First-principles data

BiRhBr6, sheet by HSE03 -> electron affinity 4.6 eV
Ac3O4I in P4/mmm, neutral O interstitial, 32-atom cell by HSE -> calculated max. energy gap near E<sub>F</sub> 2.516 eV, calculated energy of the lowest unoccupied state relative to the highest occupied state 2.516 eV
AlNbO4 in C2/c, (110) surface, 8.6 Å film by LAK (remark: doubtful: it includes the strain energy of another functional's geometry) -> surface energy γ 1.6 J m-2
monoclinic yttrium scandium indium nitride (Y<sub>3</sub>Sc<sub>3</sub>In<sub>2</sub>N<sub>8</sub>) in P2/m, neutral indium vacancy (site 2 of 2), 32-atom cell, μ<sub>i</sub> = μ<sub>i</sub>(pure element) by PET-OMat-S (machine-learned potential) -> formation energy 5.1 eV
tetragonal Y<sub>4</sub>HfC<sub>4</sub>N in I4/m by PET-OMat-S (machine-learned potential) -> ΔH<sub>f</sub> -0.5 eV atom⁻¹
hexagonal titanium vanadium carbide (Ti<sub>2</sub>VC) in P6<sub>3</sub>/mmc by vdW-DF3-opt2 -> density of states within about 0.2 eV of the Fermi energy 1.114 states/eV per atom
tetragonal Pd<sub>4</sub>Ag<sub>5</sub> intermetallic in I4/mmm, (001) slab, 4.0 Å thin film by r2SCAN+D3(BJ) (remark: doubtful: the k-mesh, or the interpolation on it, may be too coarse) -> work function φ 4.6 eV
monoclinic ordered Mg<sub>0.5</sub>Cd<sub>0.5</sub>S<sub>0.5</sub>Se<sub>0.5</sub> in Cm, beryllium incorporated on the magnesium sublattice (next to 1 S and 3 Se), on 1 of 8 sublattice sites by HSE -> ΔE<sub>sub</sub> 1.2 eV
orthorhombic cesium copper zirconium telluride (Cs<sub>2</sub>Cu<sub>2</sub>ZrTe<sub>4</sub>) in C222 by r²SCAN -> lattice constant a 6.291 Å, unit-cell parameter b 15.54 Å, c 6.291 Å
HfNi7As2 in I4/mmm, (100) surface, 3.7 Å film by r2SCAN+SOC (remark: doubtful: it includes the strain energy of another functional's geometry) -> surface energy γ 1.8 J m-2
monoclinic Au<sub>6</sub>In<sub>2</sub>Sn intermetallic in C2/m, neutral gold vacancy (next to 5 Au, 4 In and 1 Sn), 27-atom cell, μ<sub>i</sub> = μ<sub>i</sub>(pure element) by GGA-PBEsol -> formation energy 0.3 eV
orthorhombic calcium iridium boride (CaIr<sub>2</sub>B<sub>2</sub>) in Fddd, (010) slab, 9.2 Å thin film by HSE (remark: doubtful: it includes the strain energy of another functional's geometry) -> surface energy γ 2.1 J m-2
orthorhombic strontium zinc antimonide (Sr<sub>2</sub>ZnSb<sub>2</sub>) in Ibam by HSE -> lattice constant a 6.943 Å, unit-cell parameter b 13.61 Å, c 6.784 Å, crystal density 5.015 g cm⁻³, average nearest-neighbor distance ⟨d<sub>NN</sub>⟩ 2.957 Å, average bond length from Sb to its 2 closest atoms 2.755 Å
tetragonal hafnium molybdenum silicide (Hf<sub>5</sub>MoSi<sub>4</sub>) in P4/m by PET-OMat-S (machine-learned potential) -> Voigt–Reuss–Hill shear modulus 106.5 GPa, Young's modulus (Voigt–Reuss–Hill average) 260.6 GPa, elastic modulus C<sub>11</sub> 314.2 GPa, elastic modulus C<sub>12</sub> 87.67 GPa, elastic modulus C<sub>13</sub> 97.14 GPa, elastic modulus C<sub>33</sub> 234.3 GPa
tetragonal MgGa<sub>2</sub> intermetallic in I4/mmm by PET-OMat-S (machine-learned potential) (remark: without LO-TO splitting) -> maximum zone-center phonon frequency (no LO-TO splitting) 181 1/cm
L10 VIr(101) surface, 4.4 Å thin film by GGA-PBEsol -> surface energy γ 2.6 J m-2
monoclinic ordered ZnGa<sub>2</sub>Se<sub>0.5</sub>S<sub>3.5</sub> in Pm by rev-vdW-DF2 -> enthalpy of mixing ΔH<sub>mix</sub> from the R3m end members ZnGa<sub>2</sub>Se<sub>4</sub> and ZnGa<sub>2</sub>S<sub>4</sub> 0.653 meV atom⁻¹
monoclinic ordered Mg<sub>0.25</sub>Zn<sub>0.75</sub>O in C2/m by HSEsol -> calculated electronic band gap 3.0 eV [lab value: Mg0.25Zn0.75O (alloy, wurtzite, P63mc): band gap = 3.8 eV (film, 300 K, optical absorption)]
monoclinic Zr<sub>3</sub>Pd<sub>2</sub>Zn<sub>7</sub> intermetallic in C2/m, neutral palladium vacancy, 36-atom cell, μ<sub>i</sub> = μ<sub>i</sub>(pure element) by r²SCAN -> formation energy 1.8 eV
Mo4CoGaSe5S3 in Cm by TASK -> net magnetic moment μ 0.1 μB/atom
tetragonal LiCa<sub>2</sub>NSe in P4/mmm, carbon incorporated on the nitrogen sublattice, on 1 of 8 sublattice sites by HSE (remark: doubtful) -> calculated max. energy gap near E<sub>F</sub> 0.768 eV
hexagonal Hf<sub>3</sub>Ir<sub>2</sub>CuAl<sub>3</sub> intermetallic in P-62m, (10-10) slab, 6.2 Å thin film by HSE (remark: doubtful) -> density of states within about 0.2 eV of the Fermi energy 0.456 states/eV per atom
Hf3Ge2 in P4/mbm, Na substituting for Hf (4-fold site), 1 in 18 by BLYP -> density of states within about 0.4 eV of the Fermi energy 0.606 states/eV per atom
TiSn3S4Se4 in C2, neutral Cu interstitial, 24-atom cell, from the pure elements by r2SCAN+D3(BJ) -> formation energy -0.6 eV
monoclinic Al<sub>6</sub>N<sub>3</sub>P<sub>2</sub>As in Pm, neutral nitrogen-on-phosphorus antisite (site 1 of 2), 24-atom cell, μ<sub>i</sub> = μ<sub>i</sub>(pure element) by GGA-PBEsol -> formation energy -0.8 eV
orthorhombic PdPt<sub>5</sub>CoAl<sub>2</sub> intermetallic in Fmm2 by r²SCAN (remark: doubtful: the cells may be in different spin or electronic states, so their differences needn't come from the stated change) -> enthalpy of mixing ΔH<sub>mix</sub> from the Fmmm end members Pd<sub>6</sub>CoAl<sub>2</sub> and Pt<sub>6</sub>CoAl<sub>2</sub> -5.313 meV atom⁻¹
GaB2P3 in Imm2, (100) surface, 5.1 Å film by r2SCAN+SOC -> IP 5.8 eV
AlB2-type MgB2 in P6/mmm, Sc substituting for Mg, 1 in 24 by r²SCAN -> lattice constant a 3.071 Å, c 3.514 Å, avg. dopant–NN distance (12 neighbors) 2.496 Å, per-atom volume change ΔV/V<sub>0</sub> 0.299 %
TiAuAl, (11-20) film, about 9 Å thick, with Ga for the outermost Al by GGA-PBEsol -> work function φ 4.7 eV
Ir2Cu3 in R-3m, (10-11) surface, 6.9 Å film by LDA (remark: doubtful: it includes the strain energy of another functional's geometry) -> surface energy γ 2.9 J m-2
monoclinic ordered Ba<sub>0.5</sub>Sr<sub>0.5</sub>GaF<sub>5</sub> in C2 by SevenNet-l3i5 (machine-learned potential) -> incompressibility 64 GPa
tetragonal MgNbGa<sub>2</sub> intermetallic in P4/mmm, aluminum incorporated on the magnesium sublattice, on 1 of 8 sublattice sites by HSE -> ΔE<sub>sub</sub> -0.1 eV